Computed values

Crystal	Space group	System	Method	Remark	Result	experimental value
CsCu<sub>3</sub>S<sub>2</sub>	C2/m, No. 12	-	r²SCAN0	-	calculated minimum vertical band gap 2.715 eV	-
YBiO<sub>2</sub>I<sub>2</sub>	P4mm, No. 99	+1% biaxial strain parallel to (001)	MS2	-	calculated minimum vertical band gap 2.398 eV	-
half-Heusler TaIrGe	-	+2.4% (110) biaxial strain, out-of-plane dimension fixed	mBJ	-	calculated band gap E<sub>g</sub> 1.1 eV	unstrained TaIrGe (cubic half-Heusler (LiAlSi-type), F-43m): band gap = 1.64 eV (ceramic, 300 K, UV-vis diffuse reflectance)
cooperite (platinous sulfide)	-	-3% biaxial strain parallel to (100)	GFN1-xTB (tight binding)	without LO-TO splitting	top zone-centre optical mode 397 1/cm	-
K<sub>2</sub>Mg<sub>2</sub>PBi	P4mm, No. 99	-	DFT (PBEsol)	-	effective mass of electrons 0.12 m_e	-
Pd<sub>5</sub>SnSe<sub>2</sub>	I4/mmm, No. 139	+1.5% biaxial strain parallel to (001)	r²SCAN+D3(BJ)	without LO-TO splitting	top zone-centre optical mode 219 1/cm	-
Hf<sub>2</sub>SnN	R-3m, No. 166	-	r2SCAN meta-GGA	-	lowest zone-centre optic mode frequency (negative when imaginary) 77.58 1/cm	-
CaPtSn	P4/nmm, No. 129	-	r²SCAN+rVV10	-	mean density of states in a window of roughly ±0.2 eV centred on E<sub>F</sub> 0.556 states/eV per atom	-
ScInAl2N4	P-4m2	at 2.5 GPa	HSE06 hybrid DFT	-	calculated band gap E<sub>g</sub> 3.2 eV	-
TiTaInC	P63mc	-	r2SCAN meta-GGA	-	theoretical density 9.742 g/cm^3; average distance from each atom to its closest neighbor 2.355 Å; a-axis lattice constant 3.119 Å; c lattice constant 14.39 Å; ⟨d⟩ from the Ta site to its 3 NNs 2.189 Å	-
MnGaGe	P4/nmm	+2.25% shear strain between [110] and [001]	r2SCAN meta-GGA	-	mean density of states in a window of roughly ±0.2 eV centred on E<sub>F</sub> 0.507 states/eV per atom; near-E<sub>F</sub> spin polarization -24.15 %; maximum spin magnetic moment on a single atom 3.315 Bohr magnetons; energy relative to the unstrained structure 1.567 meV atom⁻¹; shear stress 1.407 GPa	unstrained MnGaGe (Cu2Sb type, P4/nmm): ordered moment = 1.66 μB (for Mn, M(I) site)
Pt3B2	R-3c	-	vdW-DF-C09	-	calculated band gap E<sub>g</sub> 0.0 eV	-
Nb<sub>3</sub>MoS<sub>8</sub>	R3m, No. 160	-	SOGGA11	-	mean density of states in a window of roughly ±0.4 eV centred on E<sub>F</sub> 0.644 states/eV per atom	-
CaNi<sub>4</sub>AsP<sub>2</sub>	P4/mmm, No. 123	-	AM05	-	formation enthalpy -0.7 eV per atom	-
Sr<sub>3</sub>Se<sub>2</sub>Te	P-3m1, No. 164	-	PET-OMat-S+D3(BJ) (machine-learned potential)	-	elastic constant C<sub>44</sub> 36.15 GPa; Hill-averaged Poisson ratio 0.235; polycrystalline P-wave velocity 4.037 km s⁻¹; transverse elastic wave velocity in the polycrystal 2.376 km s⁻¹; elastic-constant Debye temperature T<sub>D</sub> 246.8 K	-
Pb<sub>8</sub>SSe<sub>3</sub>Te<sub>4</sub>	R-3m, No. 166	-	DFT (PBEsol)	-	formation enthalpy -0.5 eV per atom	-